Calculated properties

| compound | space group | system | theory | remark | result | experimental value |
|---|---|---|---|---|---|---|
| TaHfSi | Pnma, no. 62 | - | SG4 | - | density of states within about 0.4 eV of the Fermi level 0.546 states/eV per atom | - |
| HfNbSeSTe2 | P3m1 | 1 + 1 superlattice | HSE06 hybrid DFT | - | density of states within about 0.4 eV of the Fermi level 0.407 states/eV per atom | - |
| Ga2Y | C2/m, no. 12 | - | vdW-DF-cx | - | density of states within about 0.4 eV of the Fermi level 0.474 states/eV per atom | - |
| Bi2Sn2Te3Se3 | Pm, no. 6 | (1,1) superlattice | rSCAN | - | density of states within about 0.4 eV of the Fermi level 0.375 states/eV per atom | - |
| AgRuMg2 | P4/mmm, no. 123 | - | HSE12s | - | density of states within about 0.4 eV of the Fermi level 0.345 states/eV per atom; shear modulus (Hill average) 56.32 GPa; Young's modulus (Hill average) 142.3 GPa; elastic constant C11 169.9 GPa; elastic constant C12 59.22 GPa; elastic constant C13 73.96 GPa | - |
| Ga3Al3Rh4Ir2 | Pmmm, no. 47 | (1,1) superlattice | r²SCAN-L | - | density of states within about 0.4 eV of the Fermi level 0.368 states/eV per atom | - |
| MoWPt4Pd4 | P21/m | 2 + 2 superlattice | r2SCAN meta-GGA | - | density of states within about 0.4 eV of the Fermi level 0.735 states/eV per atom | - |
| PtNiSrGe | P2/c, no. 13 | (2,2) superlattice | SOGGA | - | density of states within about 0.4 eV of the Fermi level 0.527 states/eV per atom | - |
| CuO | P42/mmc, no. 131 | - | GGA-PBEsol | - | density of states within about 0.4 eV of the Fermi level 0.567 states/eV per atom; shear modulus (Hill average) 24.18 GPa; Young's modulus (Hill average) 69.15 GPa; elastic constant C11 221.3 GPa; elastic constant C12 88.83 GPa; elastic constant C13 144.0 GPa | CuO (C2/c): shear modulus 47 GPa (polycrystal, measured elastic data extrapolated to full density), Young's modulus 125 GPa (polycrystal, measured elastic data extrapolated to full density) |
| NiCoIr2Sc4 | R-3m, no. 166 | (2,2) superlattice | GGA-PBEsol | - | density of states within about 0.4 eV of the Fermi level 0.503 states/eV per atom | - |
| WTaHf2Si2 | P21/m, no. 11 | (4,4) superlattice | r2SCAN meta-GGA | - | density of states within about 0.4 eV of the Fermi level 0.271 states/eV per atom | - |
| Au2PdCuPt2Ti2 | P-4m2, no. 115 | (2,2) superlattice | GGA-PBEsol | - | density of states within about 0.4 eV of the Fermi level 0.609 states/eV per atom | - |
| CdMgTe2 | P-3m1, no. 164 | (3,3) superlattice | GGA-PBEsol | - | density of states within about 0.4 eV of the Fermi level 0.170 states/eV per atom | - |
| Co2MnGe | Fm-3m, no. 225 | - | MGGAC | - | density of states within about 0.4 eV of the Fermi level 0.367 states/eV per atom; spin polarisation near the Fermi level 55.07 %; largest spin moment on one atom 3.319 μB | ordered moment 3.6 μB (L21, for Mn) |
| HgAgNi8Hf2 | Pmn21, no. 31 | (2,2) superlattice | r2SCAN meta-GGA | - | density of states within about 0.4 eV of the Fermi level 0.674 states/eV per atom | - |
| IrRuGaTi | P3m1, no. 156 | (3,3) superlattice | vdW-DF2 | - | density of states within about 0.4 eV of the Fermi level 0.389 states/eV per atom | - |
| BiNiRhSrSb | P4/nmm, no. 129 | (1,1) superlattice | r2SCAN meta-GGA | - | density of states within about 0.4 eV of the Fermi level 0.620 states/eV per atom | - |
| CoFeSi | Pnma, no. 62 | - | HSE06 hybrid DFT | doubtful: it relaxed to a cell whose proportions differ from the given one's by over 8% | density of states within about 0.4 eV of the Fermi level 0.237 states/eV per atom; spin polarisation near the Fermi level -8.03 %; largest spin moment on one atom 2.949 μB | - |
| Bi4InAlSr2 | Pmma, no. 51 | (2,2) superlattice | r2SCAN meta-GGA | doubtful: the k-mesh, or the interpolation on it, may be too coarse | density of states within about 0.4 eV of the Fermi level 0.428 states/eV per atom | - |
| CuPdTe4 | P2/m, no. 10 | - | HSEsol | - | density of states within about 0.4 eV of the Fermi level 0.419 states/eV per atom | - |
| PtNiTa | Amm2, no. 38 | (1,1) superlattice | r2SCAN meta-GGA | - | density of states within about 0.4 eV of the Fermi level 0.404 states/eV per atom | - |
| Co2TeSeS2 | Pm, no. 6 | (1,1) superlattice | r2SCAN meta-GGA | doubtful: the cells may be in different spin or electronic states, so their differences needn't come from the stated change | density of states within about 0.4 eV of the Fermi level 0.690 states/eV per atom | - |
| InCu4Li | F-43m, no. 216 | - | vdW-DF | - | density of states within about 0.4 eV of the Fermi level 0.409 states/eV per atom | - |
| Pb2Co3Ba | P6/mmm, no. 191 | - | HISS | doubtful: the cell isn't fully relaxed | density of states within about 0.4 eV of the Fermi level 0.462 states/eV per atom; spin polarisation near the Fermi level -15.40 %; shear modulus (Hill average) 7.20 GPa; Young's modulus (Hill average) 20.68 GPa; elastic constant C11 60.59 GPa; elastic constant C12 59.63 GPa | - |
| Zr4C | Pm-3m, no. 221 | - | vdW-DF-cx | - | density of states within about 0.4 eV of the Fermi level 1.150 states/eV per atom | - |
| CdHgTe2 | P4/nmm | 2 + 2 superlattice | GGA-PBEsol | - | density of states within about 0.4 eV of the Fermi level 0.507 states/eV per atom | - |
| Al3CuAg2WMo | P4mm, no. 99 | (1,1) superlattice | r²SCAN+rVV10 | doubtful: the average over energy may be far from the value at the Fermi level itself, and can even change the other way | density of states within about 0.4 eV of the Fermi level 0.557 states/eV per atom | - |
| MoAs2 | Cmc21, no. 36 | - | GGA-PBEsol | - | density of states within about 0.4 eV of the Fermi level 0.262 states/eV per atom | - |
| FeMn | Pm-3m, no. 221 | - | r2SCAN meta-GGA | - | density of states within about 0.4 eV of the Fermi level 0.989 states/eV per atom; spin polarisation near the Fermi level 82.35 %; largest spin moment on one atom 2.746 μB | - |
| Zr2Ta2Pt4SiGe3 | P1 | 2 + 2 superlattice | GGA-PBEsol | - | density of states within about 0.4 eV of the Fermi level 0.483 states/eV per atom | - |
| InScTe2 | R3m, no. 160 | - | SG4 | - | density of states within about 0.4 eV of the Fermi level 0.247 states/eV per atom | - |
| Pt4CaSrSb4 | P4/nmm, no. 129 | (2,2) superlattice | r2SCAN meta-GGA | - | density of states within about 0.4 eV of the Fermi level 0.446 states/eV per atom | - |